DFT results

crystal; symmetry; experimental value; theory; remark; result
LiAlV4O6; P-31m; -; r²SCAN+U; -; "maximum on-site magnetic moment 2.14 μ_B; saturation magnetization 0.00 T; energy by which FM order is favored over the best competing order -581.6 meV per magnetic atom"
AcBiFe2O6; Imm2; -; r²SCAN+U; -; "maximum on-site magnetic moment 3.87 μ_B; saturation magnetization 0.00 T; energy by which FM order is favored over the best competing order -252 meV per magnetic atom"
YMn2O4; P2/m; -; r²SCAN+U; -; "maximum on-site magnetic moment 3.96 μ_B; saturation magnetization 0.00 T; energy by which FM order is favored over the best competing order -42 meV per magnetic atom"
CsFeSbI7; R3m; -; PBE; -; "maximum on-site magnetic moment 3.49 μ_B; saturation magnetization 0.00 T; energy by which FM order is favored over the best competing order -9 meV per magnetic atom"
marcasite-type manganese diantimonide; Pnnm; ordered moment = 2.7 μB (for Mn, 4 K, powder neutron diffraction); PBE; -; "maximum on-site magnetic moment 2.56 μ_B; saturation magnetization 0.00 T; absolute DOS spin polarization at E_F 0.0 %; energy by which FM order is favored over the best competing order -53 meV per magnetic atom"
PbCr2Se4; P2/m; -; r2SCAN; -; "maximum on-site magnetic moment 2.98 μ_B; saturation magnetization 0.41 T; absolute DOS spin polarization at E_F 80 %; energy by which FM order is favored over the best competing order 6 meV per magnetic atom"
MnIn2VI6; P21/c; -; r²SCAN+U+rVV10; -; "maximum on-site magnetic moment 4.63 μ_B; saturation magnetization 0.27 T; energy by which FM order is favored over the best competing order 5.7 meV per magnetic atom"
Co3O5Cl; P31m; -; r²SCAN+rVV10; -; "maximum on-site magnetic moment 0.69 μ_B; saturation magnetization 0.00 T; energy by which FM order is favored over the best competing order -12 meV per magnetic atom"
FeRhO3; R3c; -; r2SCAN; -; "maximum on-site magnetic moment 3.72 μ_B; saturation magnetization 0.00 T; energy by which FM order is favored over the best competing order -174 meV per magnetic atom"
LiSr(O2)3; R-3; -; PBE; -; "maximum on-site magnetic moment 0.32 μ_B; saturation magnetization 0.37 T; absolute DOS spin polarization at E_F 100 %; energy by which FM order is favored over the best competing order 37 meV per magnetic atom"
Na4OsO5; I4/m; -; r2SCAN; the magnetic order is undecided; "maximum on-site magnetic moment 0.79 μ_B; saturation magnetization 0.00 T; energy by which FM order is favored over the best competing order 0.0 meV per magnetic atom"
GdPd6Pt; Fm-3m; -; PBE; -; "maximum on-site magnetic moment 6.91 μ_B; saturation magnetization 0.62 T; absolute DOS spin polarization at E_F 0.0 %; energy by which FM order is favored over the best competing order 0.0 meV per magnetic atom"
CsFeS2; I-42d; -; r2SCAN; -; "maximum on-site magnetic moment 3.35 μ_B; saturation magnetization 0.00 T; energy by which FM order is favored over the best competing order -551 meV per magnetic atom"
Ba14Mn14WO31; F23; -; r²SCAN+U; the magnetic order is undecided; "maximum on-site magnetic moment 4.02 μ_B; saturation magnetization 0.10 T; energy by which FM order is favored over the best competing order -78 meV per magnetic atom"
CuMg2O2Cl2; I4/mmm; -; r2SCAN; -; "maximum on-site magnetic moment 0.50 μ_B; saturation magnetization 0.00 T; energy by which FM order is favored over the best competing order -89 meV per magnetic atom"
Fe3GeO6; Cc; -; r²SCAN+U; -; "maximum on-site magnetic moment 3.92 μ_B; saturation magnetization 0.97 T; energy by which FM order is favored over the best competing order -113 meV per magnetic atom"
NaPdZr2F11; C2/m; -; r2SCAN; -; "maximum on-site magnetic moment 1.47 μ_B; saturation magnetization 0.00 T; energy by which FM order is favored over the best competing order -4 meV per magnetic atom"
Cr2VSe3; P63/mcm; -; r2SCAN; -; "maximum on-site magnetic moment 3.58 μ_B; saturation magnetization 0.00 T; absolute DOS spin polarization at E_F 0.0 %; energy by which FM order is favored over the best competing order -73 meV per magnetic atom"
VN2F2; P4/mmm; -; r²SCAN+rVV10; -; "maximum on-site magnetic moment 1.78 μ_B; saturation magnetization 0.00 T; energy by which FM order is favored over the best competing order -165 meV per magnetic atom"
Sr4CuFe3O12; Im-3m; -; r2SCAN; -; "maximum on-site magnetic moment 2.80 μ_B; saturation magnetization 0.49 T; absolute DOS spin polarization at E_F 9 %"
LaFeRuO6; P21/m; -; r²SCAN+U; -; "maximum on-site magnetic moment 3.81 μ_B; saturation magnetization 0.00 T; absolute DOS spin polarization at E_F 0.0 %; energy by which FM order is favored over the best competing order -6.5 meV per magnetic atom"
Cu2MnAl Heusler alloy; Fm-3m; ordered moment = 4 μB (Heusler, for Mn), saturation magnetisation = 0.912 T (low temperature, T to 0 K); PBEsol; -; "maximum on-site magnetic moment 3.24 μ_B; saturation magnetization 0.80 T; absolute DOS spin polarization at E_F 3 %; energy by which FM order is favored over the best competing order 119 meV per magnetic atom"
Gd9O3N7; Cm; -; PBE; -; "maximum on-site magnetic moment 6.84 μ_B; saturation magnetization 1.34 T; energy by which FM order is favored over the best competing order -4 meV per magnetic atom"
Na3Sr2IrO6; C2/m; -; r2SCAN; -; "maximum on-site magnetic moment 0.86 μ_B; saturation magnetization 0.00 T; energy by which FM order is favored over the best competing order -7 meV per magnetic atom"